According to r2SCAN shifted to the HSE06 gap, BaCu2O4 [I41/a] has an index of refraction at 589 nm for light polarized perpendicular to the c-axis of 2.77 and a n_c(589 nm) of 3.62.
At the r2SCAN shifted to the HSE06 gap level, PbUZrO6 [P-31c] shows an index of refraction at 589 nm for light polarized perpendicular to the c-axis of 2.25 and a n_c(589 nm) of 2.10.
At the r2SCAN+U+rVV10 shifted to the HSE06 gap level, KMnBr2Cl [P4/mmm] shows an index of refraction at 589 nm for light polarized perpendicular to the c-axis of 1.87 and a n_c(589 nm) of 1.83.
At the r2SCAN+U shifted to the HSE06 gap level, FeVO3 [P21/c] shows an index of refraction at 589 nm almost perpendicular to the ab-plane of 2.64, a refractive index n along [010] at λ = 589 nm of 2.74 and a n(589 nm) at 4° from the a axis of 3.46.
According to r2SCAN+rVV10 shifted to the HSE06 gap, Cs2HgIBr3 [P21/m] has a refractive index n along [010] at λ = 589 nm of 1.88, a n(589 nm) at 38° from the a axis of 1.89 and a RI at 589 nm (16° from the c axis) of 1.98.
According to r2SCAN+U+rVV10 shifted to the HSE06 gap, TlMnICl2 [P21/m] has a refractive index n along [010] at λ = 589 nm of 2.07, a n(589 nm) at 6° from the a axis of 2.10 and an index of refraction at 589 nm almost perpendicular to the ab-plane of 2.13.
At the r2SCAN shifted to the HSE06 gap level, AlRuO4 [P21/c] shows an index of refraction at 589 nm approximately perpendicular to the bc-plane of 3.37, a refractive index n along [010] at λ = 589 nm of 4.66 and a RI at 589 nm (7° from the c axis) of 4.78.
At the r2SCAN shifted to the HSE06 gap level, ordered Ba0.4Sr0.6Nb2O6 [P1] shows a RI at 589 nm (47° from the c axis) of 2.17, a n(589 nm) at 25° from the a axis of 2.25 and a RI at 589 nm (43° from the c axis) of 2.26.
According to r2SCAN shifted to the HSE06 gap + SOC, NaBi(CO3)2 [Pmc21] has a RI at 589 nm (along a) of 2.01, a refractive index n along [010] at λ = 589 nm of 1.97 and a n_c(589 nm) of 1.81.
According to r2SCAN+rVV10 shifted to the HSE06 gap, C10H2N4O8Pb3 [C2/c] has a refractive index n along [010] at λ = 589 nm of 1.92, a n(589 nm) for E ⊥ bc of 1.95 and a n_c(589 nm) of 2.06.
According to r2SCAN+rVV10 shifted to the HSE06 gap, C15H13NiS4 [P-1] has a n (λ = 589 nm, E at 14° to b) of 1.73, a n(589 nm) at 45° from the a axis of 2.16 and a RI at 589 nm (35° from the c axis) of 2.64.
According to r2SCAN shifted to the HSE06 gap, Al2Np2O5 [P4/mmm] has an index of refraction at 589 nm for light polarized perpendicular to the c-axis of 3.32 and a n_c(589 nm) of 2.76.
According to r2SCAN shifted to the HSE06 gap, Sb2O5 [C2/c] has a n(589 nm) at 23° from the a axis of 2.10, a refractive index n along [010] at λ = 589 nm of 2.13 and a RI at 589 nm (37° from the c axis) of 2.18. Experimentally, it has a refractive index of 2 (at 589 nm).
According to r2SCAN+U shifted to the HSE06 gap, MgCr2O6 [Amm2] has a RI at 589 nm (along a) of 2.07, a refractive index n along [010] at λ = 589 nm of 1.83 and a n_c(589 nm) of 2.11.
According to r2SCAN+rVV10 shifted to the HSE06 gap, Ba2InAsS5 [Cmc21] has a RI at 589 nm (along a) of 3.09, a refractive index n along [010] at λ = 589 nm of 2.60 and a n_c(589 nm) of 2.82.
At the r2SCAN+rVV10 shifted to the HSE06 gap level, C2H5FeN2O2S [P21/c] shows a n(589 nm) at 42° from the a axis of 1.80, a RI at 589 nm (18° from the c axis) of 2.38 and a refractive index n along [010] at λ = 589 nm of 2.41.
At the r2SCAN+rVV10 shifted to the HSE06 gap level, Y2CuInTe4 [Cmcm] shows a RI at 589 nm (along a) of 4.09, a refractive index n along [010] at λ = 589 nm of 3.87 and a n_c(589 nm) of 3.91.
According to r2SCAN shifted to the HSE06 gap, KGdCu2F8 [I422] has an index of refraction at 589 nm for light polarized perpendicular to the c-axis of 1.49 and a n_c(589 nm) of 1.52.
According to r2SCAN+U shifted to the HSE06 gap, SrAg2FeF8 [P2/m] has a refractive index n along [010] at λ = 589 nm of 1.00, a n(589 nm) at 15° from the a axis of 1.62 and a RI at 589 nm (21° from the c axis) of 1.78.
According to r2SCAN+rVV10 shifted to the HSE06 gap, Cs3CeAc3S8 [R-3m] has an index of refraction at 589 nm for light polarized perpendicular to the c-axis of 2.23 and a n_c(589 nm) of 2.05.
According to r2SCAN+rVV10 shifted to the HSE06 gap, KTcCl3 [C2/c] has a refractive index n along [010] at λ = 589 nm of 1.93, a RI at 589 nm (42° from the c axis) of 1.97 and a n(589 nm) at 39° from the a axis of 2.21.
At the r2SCAN+rVV10 shifted to the HSE06 gap level, RbLi2VSe4 [I-42m] shows an index of refraction at 589 nm for light polarized perpendicular to the c-axis of 3.18 and a n_c(589 nm) of 3.20.
According to r2SCAN+U shifted to the HSE06 gap, KTiF4 [Pnma] has a RI at 589 nm (along a) of 1.51, a refractive index n along [010] at λ = 589 nm of 1.46 and a n_c(589 nm) of 1.46.
According to r2SCAN shifted to the HSE06 gap, Cu2CoGeSe4 [I-42m] has an index of refraction at 589 nm for light polarized perpendicular to the c-axis of 3.41 and a n_c(589 nm) of 4.26.
According to r2SCAN shifted to the HSE06 gap, CaP4O11 [P21/c] has a n(589 nm) for E ⊥ bc of 1.50, a refractive index n along [010] at λ = 589 nm of 1.52 and a n_c(589 nm) of 1.53. In experiments on CaP4O11 (phase not stated), the refractive index is 1.499 (at 589 nm, greatest principal value) and the refractive index is 1.497 (at 589 nm, middle principal value).
At the r2SCAN+rVV10 shifted to the HSE06 gap level, Pb3Se2S [Immm] shows a RI at 589 nm (along a) of 5.05, a refractive index n along [010] at λ = 589 nm of 5.06 and a n_c(589 nm) of 4.98.
According to r2SCAN+rVV10 shifted to the HSE06 gap, RbKNa2S2 [P4mm] has an index of refraction at 589 nm for light polarized perpendicular to the c-axis of 1.90 and a n_c(589 nm) of 1.93.
According to r2SCAN+rVV10 shifted to the HSE06 gap, ZnGa2Te2S2 [C2] has a refractive index n along [010] at λ = 589 nm of 2.88, an index of refraction at 589 nm almost perpendicular to the ab-plane of 2.96 and a n(589 nm) at 7° from the a axis of 3.07.
At the r2SCAN+U shifted to the HSE06 gap level, GaCrCl2F [P4/mmm] shows an index of refraction at 589 nm for light polarized perpendicular to the c-axis of 2.20 and a n_c(589 nm) of 2.01.
At the r2SCAN shifted to the HSE06 gap level, MgScAlO4 [R3m] shows an index of refraction at 589 nm for light polarized perpendicular to the c-axis of 1.85 and a n_c(589 nm) of 1.78. Experiment gives MgScAlO4 (YbFe2O4 type, R-3m) a refractive index of 1.8237 (single crystal, at 900 nm, in the basal plane, variable angle spectroscopic ellipsometry) and a refractive index of 1.7573 (single crystal, at 900 nm, along c, variable angle spectroscopic ellipsometry).
According to r2SCAN shifted to the HSE06 gap, MgRhF6 [P312] has an index of refraction at 589 nm for light polarized perpendicular to the c-axis of 1.82 and a n_c(589 nm) of 1.81.
At the r2SCAN+rVV10 shifted to the HSE06 gap level, C5H16NO5P [P-1] shows a n (λ = 589 nm, E at 15° to b) of 1.54, a n(589 nm) at 34° from the a axis of 1.55 and a RI at 589 nm (44° from the c axis) of 1.56.